crystal, symmetry, system, method, remark, result, measured
AgFe2Co3O8, R3m, -, PBE+U, -, largest spin moment on one atom 4.240 μB, -
titanium(III) chloride, -, nanosheet, LDA, -, largest spin moment on one atom 0.755 μB, -
MoReS2Se2, P-6m2, -, HSE, -, largest spin moment on one atom 0.630 μB, -
Mn2Sb2O5, P-3m1, -, PBE+D2, -, largest spin moment on one atom 4.121 μB, -
Co7ZnO8, Cm, -, r²SCAN, -, largest spin moment on one atom 2.570 μB, -
Mn2SSe, R-3m, spins alternating (0001) planes, RPBE, -, largest spin moment on one atom 4.150 μB, -
HfMoTi2O8, C222, -, GGA-PBEsol, doubtful, largest spin moment on one atom 1.241 μB, -
TiBiSc2O6, R32, at p = 2 GPa, GGA-PBE, -, largest spin moment on one atom 0.265 μB, -
Cd2Cr4O9F2, C2/m, -, r²SCAN, -, largest spin moment on one atom 2.670 μB, -
Mg4Ni6SbO12, P1, -, r²SCAN, -, largest spin moment on one atom 1.870 μB, -
K6TiMn2F18, P-3m1, -, PBE+U, -, largest spin moment on one atom 2.980 μB, -
TiFe2Rh2Pt3, Ibam, -, GGA-PBE, -, largest spin moment on one atom 2.930 μB, -
Hg4MnB2O6, Pnnm, -, r²SCAN, -, largest spin moment on one atom 4.510 μB, -
MgNiHfO4, P4_122, -, r²SCAN, -, largest spin moment on one atom 1.660 μB, -
CaMgCrO4, Fmm2, -, GGA-PBEsol, not the ground state, largest spin moment on one atom 1.590 μB, -
CuCl2, -, "sheet, +2% biaxial strain in its plane", GGA-PBE, -, largest spin moment on one atom 0.489 μB, -
Sr2MnWO6, Fm-3m, on the lattice of Sr2CuWO6, HSEsol, -, largest spin moment on one atom 4.472 μB, "unstrained Sr2MnWO6 (P21/c): ordered moment = 4.54 μB (for Mn, 2.4 K, neutron powder diffraction)"
ordered Ba0.5Sr0.5MnO3, P-6m2, ferromagnetic (0001) sheets with alternating magnetization, GGA-PBEsol, -, largest spin moment on one atom 2.380 μB; energy relative to the ferromagnetic start -288.7 meV per Mn atom, -
Hf10CoBi4Sb, I422, -, GGA-PBE, -, largest spin moment on one atom 0.810 μB, -
Y2Ni3P5, Ibam, -, GGA-PBE, -, largest spin moment on one atom 0.000 μB, -
TiNbO4, I-4m2, -, HSEsol, -, largest spin moment on one atom 0.614 μB, -
Sc2BiFeO6, Cm, -1% biaxial strain in the (001) plane, GGA-PBEsol, -, "largest spin moment on one atom 3.832 μB; energy relative to the unstrained cell 1.023 meV/atom; mean in-plane stress, positive in tension -0.744 GPa", -
LaNdO3, P3m1, -, r²SCAN, -, largest spin moment on one atom 2.656 μB, -
CdMnO2, R-3m, +1.5% equibiaxial strain in (0001), revPBE, not the ground state, largest spin moment on one atom 4.384 μB, -